Relaxed structures from a DFT study of Ni on Y's site in YF3 (Pnma)

They can include metastable forms and reference structures, such as a clean host or a free molecule. Learned potentials proposed many of the starting structures, and made any amorphous part.

A periodic cell (F72NiY23, atomic moments summing to 2.9 μB), relaxed in r2SCAN with forces of up to 0.13 eV/Å left:
96
Lattice="6.3732 -6.8609 4.3766 -6.3732 -6.8609 -4.3766 6.3732 0 -8.7532" pbc="T T T"
F 2.197 -6.477 -11.462
Y 2.343 -8.555 -10.676
F 1.058 -7.311 -9.241
F 3.021 -5.159 -9.121
Y 5.55 -8.525 -9.013
Y 5.559 -1.674 -8.996
F 3.36 -8.577 -8.358
Y 0.809 -5.166 -8.445
F 5.673 -10.816 -8.178
F -1.074 -6.471 -8.154
F 5.327 -6.409 -8.225
F 5.305 -3.859 -8.237
F 8.32 -10.817 -7.237
F 2.164 -10.739 -7.079
F 2.134 -6.433 -7.066
F 8.521 -6.41 -7.086
F 2.115 -3.863 -7.085
F 8.547 -3.869 -7.072
F 6.538 -8.536 -6.972
Y 4.108 -12.06 -6.866
F 0.129 -8.576 -6.935
F 6.503 -1.755 -6.905
Y 4.017 -5.132 -6.827
Y 2.353 -8.578 -6.314
Y 8.724 -8.56 -6.288
Y 2.336 -1.726 -6.3
F -0.18 -5.144 -6.164
F 6.245 -5.132 -6.185
F 4.297 -9.848 -6.123
F 4.255 -7.288 -6.052
F 6.092 -12.064 -5.955
F -2.197 -7.266 -5.991
F 4.227 -3.006 -6.036
F 4.208 -0.459 -5.998
F 7.43 -9.881 -4.952
F 1.056 -9.846 -4.933
F 1.042 -7.283 -4.889
F 7.437 -7.285 -4.91
F 1.002 -3.009 -4.901
F 7.453 -3.001 -4.878
F 3.098 -11.995 -4.778
F 3.026 -5.132 -4.76
F 9.46 -5.127 -4.754
Y -0.843 -8.57 -4.656
Y 5.555 -8.579 -4.672
Y 5.535 -1.72 -4.649
Y 0.894 -12.008 -4.21
Y 0.79 -5.133 -4.092
Y 7.229 -5.138 -4.104
F 3.339 -8.575 -4.045
F 9.673 -8.581 -4.001
F 3.316 -1.743 -3.972
F -2.991 -8.64 -3.939
F -1.119 -6.418 -3.858
F 5.32 -6.425 -3.857
F -1.159 -3.894 -3.869
F 5.325 -3.863 -3.858
F -0.971 -10.743 -3.761
F 5.303 -10.691 -3.813
F 11.621 -6.496 -3.833
F 2.112 -13.292 -2.786
F 2.116 -10.696 -2.778
F 2.14 -6.406 -2.735
F 8.511 -6.425 -2.713
F 2.115 -3.865 -2.71
F 6.511 -8.584 -2.605
F 0.152 -8.542 -2.594
F 0.105 -1.778 -2.584
Y 3.993 -12.005 -2.509
Y 4.015 -5.12 -2.484
Y -2.416 -5.19 -2.42
Y 2.372 -8.52 -2.005
Y 2.319 -1.707 -1.903
F -0.167 -5.151 -1.817
F 6.228 -5.135 -1.826
F 4.188 -9.853 -1.654
F -2.241 -3.039 -1.672
F 0.033 -12.003 -1.572
F -2.076 -9.901 -1.566
F -2.093 -7.313 -1.637
F 4.249 -7.268 -1.641
F 4.243 -3.005 -1.641
F 1.114 -9.765 -0.592
F 7.402 -7.31 -0.561
F 2.754 -11.994 -0.503
F 1.069 -7.266 -0.55
F 1.064 -3.034 -0.515
F 1.065 -0.518 -0.53
F 3.083 -5.143 -0.374
Y 5.512 -8.586 -0.255
Ni 0.98 -11.57 -0.009
Y 0.845 -5.123 0.273
F 3.322 -8.571 0.409
F 5.399 -6.404 0.611
Y 4.04 -5.146 1.94
F 4.244 -7.302 2.697

A periodic cell (F72NiY23, charge +2, atomic moments summing to 1 μB), relaxed in r2SCAN with forces of up to 0.11 eV/Å left:
96
Lattice="6.3732 -6.8609 4.3766 -6.3732 -6.8609 -4.3766 6.3732 0 -8.7532" pbc="T T T"
F 1.844 -6.227 -11.642
Y 2.298 -8.621 -10.704
F 1.054 -7.248 -9.379
F 3.005 -5.116 -9.186
Y 5.429 -8.487 -9.035
Y 5.546 -1.792 -9.033
Y 0.805 -5.116 -8.474
F 5.056 -10.589 -8.352
F 3.265 -8.539 -8.414
F 5.296 -6.389 -8.322
F 5.336 -3.892 -8.283
F 5.736 -13.143 -8.227
F 7.094 -10.898 -8.176
F -1.079 -6.45 -8.209
F 2.125 -10.706 -7.1
F 2.117 -6.409 -7.096
F 8.552 -6.402 -7.093
F 8.504 -3.886 -7.107
F 2.138 -3.844 -7.108
F 0.137 -8.551 -6.982
F 6.558 -8.591 -7.05
F 6.524 -1.738 -7.017
Y 4.049 -11.954 -6.834
Y 4.022 -5.135 -6.832
Y 2.328 -8.544 -6.318
Y 8.753 -8.488 -6.272
Y 2.352 -1.703 -6.344
F -0.181 -5.152 -6.179
F 6.252 -5.159 -6.235
F 4.302 -0.418 -6.177
F 4.267 -7.29 -6.11
F 4.265 -2.983 -6.093
F 6.027 -11.921 -5.96
F 4.212 -9.819 -6.039
F -2.168 -7.28 -6.014
F 7.449 -9.844 -4.968
F 1.043 -9.827 -4.917
F -5.215 -7.362 -4.943
F 1.02 -7.304 -4.861
F 7.431 -7.271 -4.926
F 1.054 -2.991 -4.91
F 7.419 -2.997 -4.934
F 3.099 -11.966 -4.759
F 3.043 -5.164 -4.781
F 9.45 -5.167 -4.77
Y 5.552 -8.569 -4.686
Y 5.551 -1.689 -4.688
Y -0.857 -8.577 -4.612
Y 0.899 -11.999 -4.223
Y 0.836 -5.142 -4.155
Y 7.215 -5.133 -4.125
F 3.352 -1.7 -4.077
F -3.057 -8.555 -3.975
F 9.727 -8.556 -4.03
F 3.344 -8.521 -4
F 5.325 -6.414 -3.893
F -1.081 -3.887 -3.855
F 5.312 -3.846 -3.88
F 5.306 -10.657 -3.785
F -1.099 -6.426 -3.824
F -0.946 -10.75 -3.732
F 2.138 -13.311 -2.8
F 2.165 -3.876 -2.759
F 2.083 -10.672 -2.701
F 2.128 -6.416 -2.7
F 8.513 -6.396 -2.712
F 6.521 -8.573 -2.604
F 0.165 -1.723 -2.565
Y 4.008 -12.001 -2.535
Y 4.044 -5.149 -2.497
F 0.141 -8.673 -2.404
Y -2.272 -5.12 -2.371
Y 2.408 -1.769 -2.053
Y 2.415 -8.52 -1.985
F -0.092 -5.162 -1.812
F 6.232 -5.133 -1.835
F -2.168 -9.815 -1.727
F 4.295 -7.279 -1.677
F -2.297 -7.248 -1.71
F -2.073 -2.963 -1.675
F 4.18 -9.892 -1.596
F 4.271 -3.012 -1.632
F 0.128 -12.06 -1.531
F 7.429 -7.299 -0.57
F 1.096 -2.99 -0.557
F 2.646 -12.078 -0.518
F 1.08 -7.427 -0.483
F 3.095 -5.154 -0.382
Y 5.551 -8.571 -0.269
Ni 0.984 -12.545 -0.016
Y 0.876 -5.169 0.255
F 3.357 -8.477 0.384
F 5.419 -6.398 0.631
F 2.438 -10.555 1.56
Y 4.03 -5.128 1.915
F 4.319 -7.224 2.804

A periodic cell (F72NiY23, charge +2, atomic moments summing to 2.9 μB), relaxed in r2SCAN with forces of up to 0.21 eV/Å left:
96
Lattice="6.3732 -6.8609 4.3766 -6.3732 -6.8609 -4.3766 6.3732 0 -8.7532" pbc="T T T"
Y 2.338 -8.676 -10.614
F 1.028 -7.256 -9.359
F 2.973 -5.171 -9.192
Y 5.513 -8.527 -8.994
Y 5.539 -1.894 -9.048
F 3.297 -8.588 -8.379
Y 0.8 -5.144 -8.409
F 5.303 -3.944 -8.284
F 5.471 -10.722 -8.188
F -1.115 -6.451 -8.206
F 5.313 -6.428 -8.242
F 6.646 -12.93 -7.898
F 8.178 -10.943 -7.219
F 2.084 -10.706 -7.082
F 2.119 -6.424 -7.094
F 2.132 -3.858 -7.096
F 0.102 -8.539 -6.974
F 6.541 -8.531 -6.952
F 8.573 -6.422 -7.046
F 8.529 -3.916 -7.038
F 6.53 -1.774 -7.006
Y 3.972 -11.93 -6.844
Y 4.022 -5.145 -6.814
Y 2.313 -8.547 -6.304
Y 2.325 -1.705 -6.322
F 4.325 -0.39 -6.263
Y 8.712 -8.514 -6.245
F 6.242 -5.153 -6.193
F -0.19 -5.143 -6.192
F 4.223 -9.824 -6.091
F 4.241 -7.291 -6.078
F 4.247 -2.971 -6.098
F 6.021 -11.967 -5.973
F -2.234 -7.281 -6
F 7.429 -9.878 -4.948
F 1.024 -9.829 -4.939
F 1.015 -7.278 -4.89
F 7.429 -7.273 -4.869
F 1.005 -3 -4.922
F 7.389 -3.003 -4.883
F 3.072 -12.001 -4.791
F 3.013 -5.147 -4.782
Y -0.856 -8.572 -4.654
Y 5.532 -8.569 -4.677
F 9.525 -5.159 -4.673
Y 5.517 -1.681 -4.699
Y 0.875 -12.007 -4.237
Y 0.79 -5.13 -4.121
Y 7.165 -5.139 -4.092
F 3.308 -1.659 -4.09
F 9.692 -8.59 -4.012
F 3.319 -8.543 -4.048
F -3.05 -8.658 -3.949
F -1.137 -6.424 -3.876
F 5.286 -6.426 -3.861
F -1.158 -3.9 -3.89
F 5.271 -3.839 -3.871
F -0.983 -10.747 -3.758
F 5.276 -10.699 -3.839
F -4.027 -6.653 -2.86
F 2.075 -13.302 -2.789
F 2.082 -10.699 -2.793
F 2.129 -3.844 -2.768
F 2.103 -6.39 -2.724
F 8.468 -6.392 -2.673
F 0.112 -8.552 -2.561
F 6.487 -8.596 -2.61
F 0.068 -1.859 -2.57
Y 3.952 -12.007 -2.475
Y 3.991 -5.132 -2.482
Y -2.369 -5.175 -2.448
Y 2.343 -8.522 -2.044
Y 2.321 -1.73 -2.004
F -0.171 -5.147 -1.824
F 6.188 -5.128 -1.834
F 4.151 -9.854 -1.655
F -2.142 -7.307 -1.654
F -2.286 -3.053 -1.69
F -2.107 -9.89 -1.597
F 4.212 -7.27 -1.621
F 4.213 -2.99 -1.645
F 0.003 -11.904 -1.464
F 7.371 -7.317 -0.566
F 0.911 -0.565 -0.64
F 2.695 -11.962 -0.48
F 1.128 -9.782 -0.542
F 1.079 -7.31 -0.523
F 1.099 -3.074 -0.54
F 3.086 -5.147 -0.364
Y 5.495 -8.589 -0.283
Ni 0.888 -11.465 0.054
Y 0.873 -5.184 0.271
F 3.351 -8.575 0.493
F 5.417 -6.424 0.687
Y 4.06 -5.144 1.953
F 4.336 -7.231 2.918

A periodic cell (F72NiY23, charge +2, net moment 1 μB), relaxed in HSE06 with forces of up to 0.19 eV/Å left:
96
Lattice="6.3732 -6.8609 4.3766 -6.3732 -6.8609 -4.3766 6.3732 0 -8.7532" pbc="T T T"
F 1.835 -6.234 -11.666
Y 2.296 -8.633 -10.701
F 1.045 -7.258 -9.388
F 2.995 -5.116 -9.194
Y 5.418 -8.493 -9.022
Y 5.544 -1.803 -9.032
Y 0.806 -5.115 -8.479
F 3.267 -8.536 -8.406
F 5.11 -10.594 -8.34
F 5.298 -6.391 -8.311
F 5.338 -3.896 -8.275
F 5.771 -13.137 -8.223
F 7.123 -10.915 -8.154
F -1.072 -6.444 -8.206
F 2.129 -10.703 -7.11
F 2.121 -6.405 -7.104
F 8.557 -6.408 -7.102
F 8.505 -3.894 -7.113
F 2.143 -3.845 -7.115
F 6.56 -8.572 -7.046
F 0.144 -8.547 -6.994
F 6.535 -1.738 -7.035
Y 4.052 -11.938 -6.839
Y 4.023 -5.131 -6.819
Y 2.348 -1.698 -6.351
Y 2.318 -8.543 -6.323
Y 8.748 -8.495 -6.279
F -0.192 -5.151 -6.169
F 6.243 -5.161 -6.226
F 4.294 -0.413 -6.167
F 4.251 -7.285 -6.096
F 4.256 -2.979 -6.082
F 6.021 -11.92 -5.951
F 4.208 -9.807 -6.04
F -2.174 -7.279 -6.009
F 7.443 -9.837 -4.976
F -5.209 -7.34 -4.961
F 1.031 -9.821 -4.926
F 1.008 -7.303 -4.868
F 7.429 -7.274 -4.932
F 1.042 -2.987 -4.916
F 7.407 -2.997 -4.943
F 3.094 -11.956 -4.771
F 3.032 -5.163 -4.787
F 9.443 -5.163 -4.781
Y 5.549 -8.564 -4.681
Y 5.546 -1.69 -4.684
Y -0.863 -8.576 -4.606
Y 0.903 -11.996 -4.235
Y 0.838 -5.139 -4.162
Y 7.216 -5.133 -4.126
F 3.356 -1.701 -4.069
F -3.053 -8.555 -3.964
F 9.736 -8.558 -4.024
F 3.351 -8.519 -3.996
F 5.332 -6.411 -3.881
F 5.316 -3.849 -3.87
F 5.315 -10.658 -3.785
F -1.093 -6.423 -3.811
F -1.074 -3.888 -3.843
F -0.942 -10.755 -3.721
F 2.151 -13.309 -2.825
F 2.171 -3.875 -2.767
F 2.089 -10.672 -2.712
F 2.133 -6.414 -2.708
F 8.521 -6.388 -2.72
F 6.53 -8.57 -2.617
F 0.173 -1.72 -2.572
Y 4.011 -11.997 -2.547
Y 4.045 -5.146 -2.495
F 0.146 -8.678 -2.403
Y -2.26 -5.116 -2.356
Y 2.41 -1.771 -2.063
Y 2.418 -8.517 -1.999
F -0.096 -5.164 -1.798
F 6.221 -5.13 -1.824
F -2.178 -9.818 -1.715
F 4.286 -7.278 -1.664
F -2.308 -7.248 -1.702
F -2.081 -2.96 -1.663
F 4.176 -9.889 -1.595
F 4.263 -3.005 -1.623
F 0.159 -12.068 -1.498
F 7.417 -7.299 -0.583
F 1.087 -2.99 -0.565
F 2.618 -12.094 -0.536
F 1.073 -7.441 -0.489
F 3.081 -5.155 -0.388
Y 5.549 -8.57 -0.27
Ni 0.993 -12.559 -0.015
Y 0.875 -5.172 0.256
F 3.361 -8.492 0.389
F 5.426 -6.391 0.641
F 2.424 -10.578 1.55
Y 4.021 -5.132 1.917
F 4.317 -7.227 2.81

A periodic cell (F72NiY23, charge +1), relaxed in HSE06:
96
Lattice="6.3732 -6.8609 4.3766 -6.3732 -6.8609 -4.3766 6.3732 0 -8.7532" pbc="T T T"
F 2.329 -6.551 -11.454
Y 2.361 -8.569 -10.693
F 1.011 -7.274 -9.304
F 2.991 -5.16 -9.121
Y 5.622 -1.838 -9.076
Y 5.54 -8.466 -9.005
F 3.356 -8.547 -8.355
Y 0.779 -5.141 -8.422
F 5.326 -3.905 -8.271
F 5.578 -10.661 -8.181
F -1.129 -6.47 -8.168
F 5.345 -6.398 -8.217
F 6.299 -12.869 -8.053
F 8.004 -10.956 -7.242
F 2.142 -10.718 -7.095
F 2.118 -6.416 -7.078
F 8.545 -3.898 -7.058
F 2.121 -3.848 -7.092
F 0.118 -8.548 -6.983
F 6.574 -8.493 -6.957
F 8.585 -6.402 -7.04
F 6.528 -1.765 -7.007
Y 4.057 -11.982 -6.819
Y 4.016 -5.131 -6.818
Y 2.325 -8.546 -6.331
Y 2.329 -1.713 -6.325
Y 8.745 -8.487 -6.213
F -0.219 -5.166 -6.174
F 6.246 -5.137 -6.181
F 4.319 -0.417 -6.213
F 4.249 -9.819 -6.105
F 4.24 -7.278 -6.057
F 4.235 -2.988 -6.074
F -2.266 -7.249 -5.981
F 5.943 -11.917 -5.82
F 1.028 -9.835 -4.97
F 7.439 -9.84 -4.934
F 1.013 -7.289 -4.896
F 7.444 -7.25 -4.87
F 0.969 -3.023 -4.929
F 7.438 -2.985 -4.904
F 3.083 -11.998 -4.804
F 3.012 -5.149 -4.788
Y -0.868 -8.576 -4.666
Y 5.545 -8.567 -4.675
F 9.587 -5.157 -4.667
Y 5.542 -1.699 -4.703
Y 0.873 -12.015 -4.266
Y 0.769 -5.147 -4.118
Y 7.212 -5.113 -4.106
F 3.316 -1.674 -4.105
F 3.337 -8.557 -4.047
F 9.735 -8.556 -3.998
F -2.96 -8.701 -3.925
F -1.135 -6.44 -3.862
F 5.317 -6.417 -3.861
F -1.2 -3.949 -3.876
F 5.316 -3.855 -3.884
F -0.962 -10.753 -3.777
F 5.268 -10.648 -3.743
F 2.084 -13.294 -2.847
F 2.092 -10.708 -2.834
F 2.137 -3.873 -2.79
F 2.126 -6.408 -2.746
F 8.502 -6.392 -2.68
F 0.149 -8.567 -2.574
F 6.505 -8.581 -2.62
F 0.053 -1.895 -2.62
Y 3.948 -12.014 -2.526
Y 4.001 -5.134 -2.506
Y -2.388 -5.23 -2.377
Y 2.345 -8.534 -2.07
Y 2.325 -1.746 -2.021
F -0.162 -5.187 -1.818
F 6.199 -5.133 -1.85
F -2.32 -3.073 -1.676
F 4.233 -2.993 -1.69
F -2.092 -9.875 -1.566
F 4.088 -9.896 -1.59
F -2.047 -7.314 -1.617
F 4.215 -7.303 -1.636
F -0.075 -11.842 -1.488
F 1.058 -0.721 -0.663
F 1.151 -9.824 -0.555
F 7.358 -7.332 -0.583
F 1.097 -3.151 -0.584
F 2.296 -12.058 -0.491
F 1.102 -7.311 -0.533
F 3.091 -5.161 -0.385
Y 5.48 -8.616 -0.267
Ni 0.731 -11.452 0.051
Y 0.883 -5.171 0.28
F 3.358 -8.565 0.528
F 5.416 -6.407 0.669
Y 4.055 -5.107 1.941
F 4.346 -7.232 2.879

A periodic cell (F72NiY23, net moment 1 μB), relaxed in HSE06:
96
Lattice="6.3732 -6.8609 4.3766 -6.3732 -6.8609 -4.3766 6.3732 0 -8.7532" pbc="T T T"
F 2.238 -6.509 -11.448
Y 2.354 -8.56 -10.673
F 1.049 -7.32 -9.245
F 3.006 -5.166 -9.134
Y 5.567 -8.504 -9.019
Y 5.557 -1.673 -8.986
Y 0.804 -5.168 -8.45
F 3.381 -8.573 -8.35
F 5.741 -10.853 -8.193
F 5.338 -6.398 -8.216
F 5.304 -3.861 -8.237
F -1.079 -6.473 -8.14
F 8.254 -10.874 -7.293
F 2.168 -10.744 -7.081
F 2.142 -6.434 -7.078
F 8.533 -6.393 -7.081
F 2.117 -3.867 -7.098
F 8.562 -3.868 -7.069
F 6.553 -8.521 -6.988
Y 4.115 -12.075 -6.862
F 0.138 -8.574 -6.946
F 6.515 -1.77 -6.903
Y 4.016 -5.133 -6.824
Y 2.36 -8.581 -6.324
Y 8.721 -8.531 -6.282
Y 2.326 -1.734 -6.307
F -0.198 -5.146 -6.158
F 6.236 -5.124 -6.175
F 4.306 -9.85 -6.133
F -2.218 -7.261 -5.976
F 4.251 -7.286 -6.044
F 4.218 -3.008 -6.034
F 4.191 -0.473 -5.982
F 6.072 -12.081 -5.93
F 7.422 -9.876 -4.977
F 1.05 -9.84 -4.95
F 1.035 -7.28 -4.904
F 7.424 -7.281 -4.914
F 0.985 -3.012 -4.911
F 7.452 -3.002 -4.876
F 3.094 -11.997 -4.789
F 3.015 -5.127 -4.774
F 9.462 -5.127 -4.751
Y -0.841 -8.568 -4.657
Y 5.55 -8.583 -4.675
Y 5.531 -1.725 -4.646
Y 0.902 -12.004 -4.218
Y 0.787 -5.135 -4.098
Y 7.231 -5.133 -4.1
F 3.349 -8.576 -4.047
F 9.671 -8.583 -3.994
F 3.321 -1.754 -3.968
F -2.968 -8.651 -3.922
F -1.117 -6.415 -3.858
F -1.165 -3.905 -3.868
F 5.331 -3.865 -3.85
F 5.304 -10.695 -3.804
F 11.605 -6.527 -3.805
F 5.326 -6.42 -3.847
F -0.946 -10.747 -3.735
F 2.123 -13.299 -2.818
F 2.132 -10.689 -2.811
F 2.155 -6.402 -2.751
F 8.511 -6.428 -2.717
F 2.121 -3.87 -2.721
F 6.516 -8.59 -2.623
F 0.163 -8.517 -2.614
F 0.1 -1.798 -2.593
Y 3.982 -12.004 -2.512
Y 4.016 -5.115 -2.48
Y -2.406 -5.205 -2.411
Y 2.372 -8.509 -2.022
Y 2.311 -1.711 -1.91
F -0.172 -5.148 -1.817
F 6.217 -5.133 -1.813
F -2.301 -3.057 -1.684
F 4.174 -9.851 -1.643
F -2.078 -7.316 -1.624
F 4.246 -7.268 -1.628
F 4.241 -3 -1.636
F 0.098 -11.976 -1.49
F -2.062 -9.898 -1.548
F 1.128 -9.693 -0.616
F 7.383 -7.32 -0.576
F 1.072 -7.23 -0.564
F 2.642 -11.983 -0.525
F 1.06 -3.05 -0.52
F 1.055 -0.577 -0.546
F 3.085 -5.139 -0.379
Y 5.5 -8.589 -0.239
Ni 0.982 -11.491 0
Y 0.853 -5.115 0.274
F 3.331 -8.559 0.433
F 5.424 -6.391 0.65
Y 4.049 -5.133 1.955
F 4.24 -7.299 2.712

A periodic cell (F72NiY23, charge -1, net moment 2 μB), relaxed in HSE06:
96
Lattice="6.3732 -6.8609 4.3766 -6.3732 -6.8609 -4.3766 6.3732 0 -8.7532" pbc="T T T"
F 2.179 -6.494 -11.446
Y 2.346 -8.554 -10.686
F 1.049 -7.319 -9.243
F 3.018 -5.154 -9.136
Y 5.543 -8.58 -9.007
Y 5.544 -1.668 -8.996
Y 0.818 -5.159 -8.46
F 3.362 -8.584 -8.334
F 5.517 -10.795 -8.235
F 5.334 -6.424 -8.201
F 5.32 -3.866 -8.21
F -1.057 -6.463 -8.138
F 8.421 -10.758 -7.178
F 2.169 -10.731 -7.092
F 2.147 -6.437 -7.08
F 8.525 -6.422 -7.108
F 2.132 -3.867 -7.088
F 8.54 -3.874 -7.099
F 6.526 -8.549 -6.961
Y 4.122 -12.032 -6.869
F 0.151 -8.589 -6.94
F 6.507 -1.752 -6.91
Y 4.024 -5.14 -6.833
Y 2.361 -8.587 -6.295
Y 8.719 -8.604 -6.316
Y 2.35 -1.715 -6.295
F 6.229 -5.139 -6.158
F 4.275 -9.838 -6.065
F -0.164 -5.144 -6.144
F -2.168 -7.294 -6.001
F 4.243 -7.285 -6.021
F 4.226 -3.007 -6.017
F 4.212 -0.459 -5.977
F 6.088 -12.046 -5.945
F 1.051 -9.854 -4.917
F 7.417 -9.864 -4.921
F 1.042 -7.288 -4.903
F 7.432 -7.297 -4.919
F 1.024 -3.001 -4.912
F 7.441 -3.002 -4.892
F 3.055 -11.995 -4.772
F -3.448 -5.131 -4.829
F 3.029 -5.136 -4.763
F 9.422 -5.129 -4.779
Y -0.84 -8.576 -4.654
Y 5.552 -8.579 -4.655
Y 5.537 -1.719 -4.638
Y 0.858 -12.003 -4.11
Y 0.8 -5.135 -4.078
Y 7.238 -5.144 -4.097
F -3.01 -8.616 -3.968
F 3.341 -8.57 -4.013
F 9.685 -8.599 -3.976
F 3.329 -1.741 -3.962
F -1.087 -6.425 -3.854
F -1.103 -3.874 -3.864
F -1.037 -10.729 -3.83
F 5.318 -10.696 -3.786
F 11.591 -6.513 -3.823
F 5.339 -6.422 -3.84
F 5.339 -3.866 -3.84
F 2.146 -13.296 -2.763
F 2.149 -10.697 -2.755
F 2.146 -6.413 -2.736
F 8.531 -6.43 -2.73
F 2.128 -3.864 -2.719
F 0.159 -8.557 -2.616
F 6.528 -8.569 -2.592
F 0.136 -1.752 -2.611
Y 4.003 -12.004 -2.454
Y -2.455 -5.171 -2.491
Y 4.025 -5.125 -2.467
Y 2.361 -8.536 -1.963
Y 2.32 -1.7 -1.892
F -0.071 -11.983 -1.782
F -0.171 -5.145 -1.819
F 6.229 -5.138 -1.792
F 4.215 -9.832 -1.653
F 4.244 -7.276 -1.66
F -2.195 -3.024 -1.661
F 4.235 -2.997 -1.655
F -2.12 -9.866 -1.617
F -2.105 -7.312 -1.63
F 1.098 -9.75 -0.589
F 1.042 -7.265 -0.56
F 1.036 -0.511 -0.552
F 7.412 -7.297 -0.549
F 1.043 -3.025 -0.529
F 3.04 -5.148 -0.418
Y 5.527 -8.577 -0.264
Ni 0.968 -11.629 -0.038
Y 0.84 -5.136 0.262
F 3.34 -8.557 0.39
F 5.342 -6.42 0.552
Y 4.061 -5.149 1.957
F 4.225 -7.318 2.7

A periodic cell (F72NiY23, charge -2, net moment 1 μB), relaxed in HSE06:
96
Lattice="6.3732 -6.8609 4.3766 -6.3732 -6.8609 -4.3766 6.3732 0 -8.7532" pbc="T T T"
F 2.236 -6.496 -11.387
Y 2.365 -8.539 -10.673
F 1.029 -7.307 -9.248
F 3.061 -5.148 -9.093
Y 5.553 -8.659 -8.997
Y 5.552 -1.637 -8.997
Y 0.83 -5.148 -8.49
F 3.306 -8.549 -8.368
F 5.134 -10.64 -8.214
F 5.338 -6.436 -8.184
F 5.338 -3.86 -8.184
F -1.052 -6.453 -8.139
F 2.162 -10.723 -7.13
F 2.132 -6.43 -7.085
F 8.484 -6.439 -7.141
F 2.132 -3.866 -7.085
F 8.484 -3.857 -7.141
F 8.609 -10.661 -7.011
F 0.148 -8.597 -6.953
Y 4.113 -12.008 -6.871
F 6.513 -8.575 -6.927
Y 4.02 -5.148 -6.853
F 6.513 -1.721 -6.927
Y 2.356 -8.588 -6.309
Y 8.739 -8.617 -6.296
Y 2.356 -1.707 -6.309
F -0.141 -5.148 -6.135
F 6.207 -5.148 -6.145
F 4.212 -9.827 -5.972
F -2.136 -7.31 -6.005
F 4.223 -7.287 -6.02
F 4.223 -3.008 -6.02
F 4.212 -0.468 -5.973
F 6.068 -12.009 -5.943
F 1.057 -9.87 -4.932
F 7.402 -9.85 -4.871
F -5.313 -7.313 -4.935
F 1.066 -7.307 -4.924
F 7.415 -7.3 -4.912
F 9.33 -5.148 -4.875
F 1.066 -2.989 -4.924
F 7.415 -2.996 -4.912
F 3.018 -12.009 -4.803
F 3.042 -5.148 -4.762
F -3.097 -5.148 -4.706
Y -0.831 -8.582 -4.65
Y 5.534 -8.58 -4.646
Y 5.534 -1.715 -4.646
Y 0.839 -12.009 -4.107
Y 0.831 -5.148 -4.089
Y 7.229 -5.148 -4.112
F -3.022 -8.603 -3.996
F 3.34 -8.555 -3.956
F 9.68 -8.607 -3.991
F 3.34 -1.741 -3.956
F -1.08 -10.722 -3.93
F 5.322 -10.703 -3.762
F -0.996 -6.454 -3.82
F 11.507 -6.517 -3.837
F 5.328 -6.427 -3.843
F 5.327 -3.869 -3.844
F -0.996 -3.842 -3.82
F 2.174 -13.298 -2.754
F 2.174 -10.719 -2.754
F 8.536 -6.433 -2.754
F 2.138 -6.425 -2.725
F 2.138 -3.871 -2.725
F 0.187 -8.617 -2.639
F 6.521 -8.559 -2.577
F 0.187 -1.678 -2.639
Y -2.416 -5.148 -2.49
Y 4.028 -5.148 -2.467
Y 4.028 -12.008 -2.423
F -0.216 -12.009 -1.991
Y 2.341 -8.591 -1.897
Y 2.341 -1.705 -1.897
F -0.145 -5.148 -1.796
F 6.238 -5.148 -1.815
F -2.15 -9.861 -1.708
F 4.232 -7.297 -1.682
F 4.232 -2.999 -1.682
F 4.237 -9.847 -1.628
F -2.05 -7.334 -1.626
F -2.05 -2.962 -1.627
F 1.06 -9.844 -0.558
F 1.028 -7.3 -0.559
F 7.43 -7.286 -0.556
F 1.028 -2.996 -0.559
Ni 1.15 -12.008 -0.447
F 3.015 -5.148 -0.429
Y 5.542 -8.575 -0.273
Y 0.812 -5.148 0.25
F 3.351 -8.553 0.381
F 5.293 -6.434 0.447
Y 4.001 -5.148 1.883
F 4.223 -7.295 2.668
